Benchmark for Yb2Sn (P63/mmc)

Lattice constant c. In the lab it is 7.063 Å (diffraction). Calculations give 6.976 Å with r2SCAN.

Volume. Experiment gives 29.41 Å³/atom (diffraction). Calculations give 28 Å³/atom with r2SCAN.

Lattice constant a. In the lab it is 5.371 Å (diffraction). Calculations give 5.279 Å with r2SCAN.